Simulation summary

Crystal	Symmetry	System	Functional	Remark	Result	experiment
Mo2Cu3Ni3	P-6m2, #187	under +2.4% shear between [0001] and [11-20]	PBEsol	-	calculated band gap 0.00 eV	-
CuNb	Pm-3m, #221	-	PBEsol	without LO-TO splitting	maximum zone-center phonon frequency (no LO-TO splitting) 163 cm^-1	-
Ta3MnO8	Cm, #8	-	PBEsol	not the ground state	net magnetic moment μ 0.41 μB/atom	-
YInHf2O7	Imma, #74	-	r²SCAN	-	compression modulus 178 GPa	-
NbCoNi2Si5	Imm2	-	PBEsol	-	calculated band gap 0.00 eV	-
Nb10Pb7	P-31m, #162	-	r²SCAN	-	ρ_calc 10.96 g/cc; mean nearest-neighbour (NN) spacing 2.865 Å; a 8.274 Å; lattice parameter c 6.081 Å; d_avg (Pb site to first-shell neighbours) 3.136 Å	-
CuNbO3	C2/m	+1.5% uniaxial strain along [001]	r²SCAN	doubtful	electron band mass 2.23 m₀	-
Cs2RbTl3I6	C2/m, #12	-3.6% (001) biaxial strain	r²SCAN	-	calculated band gap 3.56 eV	-
Zr4RhFe	I422, #97	-	PET-OMat-S (machine-learned potential)	-	elastic stiffness constant C44 17.98 GPa; Poisson's ratio (Hill) 0.431; aggregate compressional wave velocity V_P 4.285 km s⁻¹; polycrystalline transverse sound velocity 1.492 km s⁻¹; Debye temperature (elastic) 187.8 K	-
Au2ZnGeS2Se2	Fmm2, #42	-	LDA	-	V/N 22.3 Å^3/atom	-
Ag2CaCl4	C2/m, #12	with the lattice vectors of Ag2CaBr4	PBEsol	-	compression modulus 9 GPa	-
silver	Im-3m, #229	10 GPa	HSE06	-	D(E) averaged from about 0.2 eV below to about 0.2 eV above E_F 0.239 states/eV per atom; mean Fermi velocity ⟨v_F⟩ 16.04 10⁵ m/s	-
ScLuAl2O6	P-3m1	-	PBEsol	-	static k value 16.5	-
ordered Mg0.2Zn0.8S0.2Te0.8	I-4m2, #119	+3% [110] uniaxial strain	LDA	-	hole effective mass m_h* harmonically averaged over directions 0.231 m₀	-
boron monosulfide	P-3m1, #164	-	PET-OMAD-S+D3(BJ) (machine-learned potential)	-	elastic stiffness constant C11 316.4 GPa; elastic stiffness constant C12 33.46 GPa; elastic stiffness constant C13 18.95 GPa; elastic stiffness constant C33 41.75 GPa; elastic stiffness constant C44 -7.09 GPa	-
LuNi4Ga2Al	R-3m, #166	-	SG4	-	D(E) averaged from about 0.2 eV below to about 0.2 eV above E_F 0.484 states/eV per atom	-
TiWSi4	P4/nmm, #129	-	r²SCAN	-	calculated band gap 0.00 eV	-
LaAgIn5	P4/mmm, #123	-	optB88-vdW	-	formation energy -0.27 eV per atom	-
LaAsS	Pnma, #62	-	vdW-DF3-opt2	doubtful: it includes the strain energy of another functional's geometry	formation energy -1.79 eV per atom	-
Cs2CuAuCl2Br4	I4/mmm, #139	-	LDA	doubtful: it includes the strain energy of another functional's geometry	formation energy -1.20 eV per atom	-
TaPd2Ni	I4/mmm, #139	-	PET-OMat-S (machine-learned potential)	without LO-TO splitting	maximum zone-center phonon frequency (no LO-TO splitting) 230 cm^-1	-
Hf2NbGa2	P4/mbm, #127	-	PBEsol	-	D(E) averaged from about 0.2 eV below to about 0.2 eV above E_F 0.848 states/eV per atom; VRH shear modulus G 88.65 GPa; Young's modulus E in the Hill approximation 221.2 GPa; elastic stiffness constant C11 260.8 GPa; elastic stiffness constant C12 92.22 GPa; elastic stiffness constant C13 101.6 GPa	-
WMo2Ru3	P-6m2, #187	-	TASK	-	D(E) averaged from about 0.2 eV below to about 0.2 eV above E_F 0.793 states/eV per atom	-
Fe3Al4	I4/mmm, #139	-	SOGGA	-	V/N 12.3 Å^3/atom	-
C8H12Cl4N4O2V2	P-1, #2	2 GPa	PET-OMat-S+D3(BJ) (machine-learned potential)	-	V/N 11.4 Å^3/atom	C8H12Cl4N4O2V2 (P-1) at ambient pressure: volume 13.76 Å³/atom (120 K, diffraction)
TiNb3CN3	R3m, #160	-4.5% (10-10) biaxial strain	r2SCAN+rVV10	-	D(E) averaged from about 0.2 eV below to about 0.2 eV above E_F 0.355 states/eV per atom	-
FeCoIn	I4mm, #107	-	MACE-MPA-0 (machine-learned potential)	-	formation energy 0.13 eV per atom	-
rh-indium oxide	-	-4.5% [1-100] uniaxial strain	PET-MAD-S 1.6+D3(BJ) (machine-learned potential)	-	V/N 12.5 Å^3/atom	unstrained In2O3 (R-3c): volume 12.61 Å³/atom (diffraction)
NbS2	P63/mmc	started as P63/mmc	r2SCAN+D3(BJ)	-	a 3.351 Å; lattice parameter c 23.57 Å; ρ_calc 4.549 g/cc; mean nearest-neighbour (NN) spacing 2.472 Å; minimum distance from Nb to any other atom 2.468 Å	NbS2 (rhombohedral, R3m): density 4.4 g/cm³ (298 K)
PdSn3P4	Pc, #7	-	vdW-DF2	-	D(E) averaged from about 0.4 eV below to about 0.4 eV above E_F 0.273 states/eV per atom	-
zirconium molybdate	P-3m1, #164	-2% [11-20] uniaxial strain	r2SCAN+rVV10	-	calculated min. direct gap 3.519 eV	-
C8H12N4	P-1, #2	-	rVV10	-	calculated band gap 2.90 eV	-